Computed values

[MN15] Mg2PbZn2Te5 in I-4m2, on the lattice of Mg2CdZn2Te5: calculated minimum direct band gap = 3.067 eV
[GW (G0W0@PBE)] MgZn3O4 in Pm: calculated minimum direct band gap = 2.587 eV; vs measured: Mg0.25Zn0.75O (alloy, wurtzite, P63mc): band gap = 3.8 eV (film, 300 K, optical absorption)
[MN12-SX] Pb₆S₂SeTe₃ in C2/m, +1.5% biaxial strain in (001), no Poisson relaxation: calculated minimum direct band gap = 1.404 eV, median optical transition energy = 3.075 eV
[r²SCAN] Mg2SiGeO6 in C2/m: calculated minimum direct band gap = 4.527 eV
[r²SCAN] CdGa₄P₄S in R3m, biaxially strained by -0.75% in the (101̄0) plane: calculated minimum direct band gap = 1.850 eV
[PBEsol+D4] C2H2N2O in Pnma, at 1 GPa: calculated minimum direct band gap = 3.635 eV
[DD-RSH-CAM] vacancy-ordered double perovskite rubidium hexachloroplatinate in Fm3̄m: calculated minimum direct band gap = 4.959 eV
[HSE06] MgO₄Sn₂Zn in Pmm2: calculated minimum direct band gap = 0.537 eV
[PBEsol+D3] MgS₆Zn₅ in C222, at the lattice parameters of MgCd₅S₆: calculated minimum direct band gap = 1.384 eV
[r²SCAN] 87R-silicon carbide, biaxially strained by +0.8% in the (0001) plane: calculated minimum direct band gap = 3.509 eV; vs measured: unstrained SiC (3C, F-43m): smallest direct gap = 6.0 eV (298 K)
[SG4] Li10Zn4O9 in P42/nmc, +1.5% biaxial strain in the (001) plane, other dimensions held: calculated minimum direct band gap = 2.293 eV
[mBJ] Al₄AsPSb₂ in Cm, +3% [001] uniaxial strain: calculated minimum direct band gap = 1.559 eV
[HSE06] Ca₃CdS₃Se₃Zn₂ in Cm: calculated minimum direct band gap = 2.544 eV
[GAM] AlIn₃N₅Sc in Imm2: calculated minimum direct band gap = 0.632 eV
[HSE06@PBE] Cd₄O₈SiSn in P2/m, external pressure of 6 GPa: calculated minimum direct band gap = 2.450 eV
[LDA] Bi₂SeTe₂ in R3m: calculated minimum direct band gap = 0.414 eV; vs measured: Bi2SeTe2 (R-3m): band gap = 0.3 eV